crystal; space group; case; method; remark; result; experiment
SnSe2; -; point defect Bi_Sn in a sheet, dopant: Bi, 25%; PBE; -; "height between the outermost atoms 3.256 Å; mean distance from the doped site to its 6 nearest neighbours 2.875 Å; change in area per atom 2.403 %"; -
LaRhSi3; I4mm; Ga substituting for Si (5-fold site), 1 in 15; PBE; doubtful: the average over energy may be far from the value at the Fermi level itself, and can even change the other way; density of states within about 0.4 eV of the Fermi level 0.316 states/eV per atom; -
NiAs-type PtBi; P63/mmc; (10-10) surface, 3.8 Å film; SevenNet-0 (machine-learned potential); -; surface energy 0.52 J/m²; -
Mg5Ag2Zn5; No. 6; -; SCAN; -; density of states within about 0.4 eV of the Fermi level 0.297 states/eV per atom; -
TiTaRu2; No. 123; -; LDA (VWN); -; computed band gap 0.00 eV; -
AlBNP; No. 187; point defect B_P[0], (0001) biaxial strain ε = +1.5% (indexed on the ordered crystal's axes), 48 atoms per cell; HSE06; -; computed gap between filled and empty levels 0.611 eV; -
Si3C2Ge; No. 5; (100)-oriented surface, film 14.9 angstroms in thickness; PBEsol; -; ionization potential 5.17 eV; -
VTaC2; No. 166; (11-20)-oriented surface, film 7.7 angstroms in thickness; PBE; -; "mean distance to the nearest neighbour 2.065 Å; distance between the film's outermost nuclei 6.213 Å; shortest distance between two atoms 1.952 Å"; -
InSb; -; (100) slab, thickness of about 12 Å, with substitution of the outermost Sb by P; PBEsol; -; "mean distance to the nearest neighbour 2.807 Å; height between the outermost atoms 7.906 Å; distance from a replaced site to the nearest atom of the rest of the film 2.653 Å"; -
pyrargyrite (Ag3SbS3); No. 161; point defect V_S[0], calculated in a cell of 28 atoms; HSE06+D3(BJ); -; "computed widest gap near the Fermi level 1.562 eV; computed gap between filled and empty levels 1.562 eV"; undoped Ag3SbS3 (R3c): band gap 1.91 eV (single crystal, 300 K, optical absorption edge)
Zn5S4Se; No. 8; -; PBEsol; -; "lattice constant a 12.70 Å; lattice constant b 3.830 Å; lattice constant c 9.377 Å; density 4.472 g/cm³; mean distance to the nearest neighbour 2.330 Å; β of the conventional cell 119.5 °"; -
Zr3S2Se2Te2; No. 5; -; r2SCAN+rVV10; doubtful: it includes the strain energy of another functional's geometry; energy of formation -1.48 eV per atom; -
TaNbCN; No. 25; (010)-oriented surface, film 11.0 angstroms in thickness; PBEsol; -; work function 3.56 eV; -
Al4PBi2Sb; I-42m; -; PBE; doubtful; mean electron mass 0.26 electron masses; -
Ga2Al3As4Sb; R3m; (11-20) surface, 8.2 Å film; PBE+D3; doubtful: it includes the strain energy of another functional's geometry; surface energy 0.78 J/m²; -
IrRhAl4; I4/mmm; neutral Rh vacancy, 24-atom cell; PBE; -; density of states within about 0.4 eV of the Fermi level 0.400 states/eV per atom; -
Pt2Pd4GeSi2; No. 38; -; SevenNet-l3i5 (machine-learned potential); -; lowest optical phonon at the zone centre (negative if imaginary) 47.56 cm⁻¹; -
BiSbSe3; -; sheet; SevenNet-0 (machine-learned potential); -; energy of formation -0.34 eV per atom; -
Mg2SnSiN4; No. 82; point defect Sn_Mg[0] (site 1 of 2), supercell size: 32 atoms, reference: pure elements; revTPSS; doubtful: it includes the strain energy of another functional's geometry; defect formation energy 4.48 eV; -
WN; P63mc; (10-10) surface, 5.0 Å film; PBEsol; doubtful; density of states within about 0.4 eV of the Fermi level 0.799 states/eV per atom; -
PdSeO3; -; point defect V_O[0] (3-fold site) in a sheet, supercell size: 20 atoms, reference: pure elements; MACE-MPA-0 (machine-learned potential); -; defect formation energy 2.44 eV; -
PdSe2; No. 205; -; r2SCAN; -; density of states within about 0.4 eV of the Fermi level 0.535 states/eV per atom; -
CdGeP2; No. 160; point defect In_Ge, 1 out of 7; PBEsol; -; density of states within about 0.4 eV of the Fermi level 0.235 states/eV per atom; -
InGa3SbP3; No. 160; -; PBE; -; "density 4.593 g/cm³; mean distance to the nearest neighbour 2.471 Å; lattice constant a 8.209 Å; lattice constant c 10.01 Å; mean distance from In to its 4 nearest neighbours 2.609 Å; mean distance from Ga to its 4 nearest neighbours 2.481 Å"; -